DFT results

crystal; space group; case; theory; remark; result; expt.
In2GeSiO7; Cm; +2% biaxial strain in the (010) plane; SevenNet-l3i5 (machine-learned potential); -; atomic volume 13 Å^3/atom; -
GaTeCl; -; sheet; r²SCAN; -; EA 4.2 eV; -
SbNbO4; Cmmm; -; HSE06@PBE; -; calculated min. direct gap 1.499 eV; SbNbO4 (Pna21): band gap 3.12 eV (powder)
Al2PAs; R3m; -; r²SCAN+D4; -; formation enthalpy -0.7 eV per atom; -
trigonal Sn2TiS4Se2; P-3m1; -1.6% (0001) biaxial strain; PET-MAD-S 1.6+D3(BJ) (machine-learned potential); -; atomic volume 22 Å^3/atom; -
MoReS4; -; sheet, +1.5% biaxial strain in its plane; MACE-MPA-0 (machine-learned potential); -; "energy difference ΔE with respect to the unstrained lattice 8.376 meV atom⁻¹; mean normal membrane stress (tension positive) 2.884 N/m"; -
hexagonal Li-Ca-Sn compound LiCaSn; P-6m2; -; WC; -; lowest optical phonon frequency at Γ (imaginary shown as negative) 65.86 cm⁻¹; -
trigonal Sc2Ge2Te5; P-3m1; -; GW (G0W0@PBE); -; calculated min. direct gap 1.028 eV; -
marcasite-type cobalt diarsenide; -; ε_[100] = +1%, uniaxial; PBE; -; atomic volume 16 Å^3/atom; unstrained CoAs2 (P21/c): volume 15.42 Å³/atom (diffraction)
hexagonal Li-Ca-Ga compound LiCaGa; P-6m2; -1.6% (0001) biaxial strain; r²SCAN; doubtful; "near-Fermi-level density of states (DOS, window half-width ≈ 0.2 eV) 0.802 states/eV per atom; energy difference ΔE with respect to the unstrained lattice 3.332 meV atom⁻¹"; -
L10 FeNi; P4/mmm; pressurized to 1.5 GPa; PBEsol; -; lowest optical phonon frequency at Γ (imaginary shown as negative) 215.2 cm⁻¹; -
tetragonal Li4AgF5 (lithium silver fluoride); I4/mmm; -; PBE; -; formation enthalpy -2.4 eV per atom; -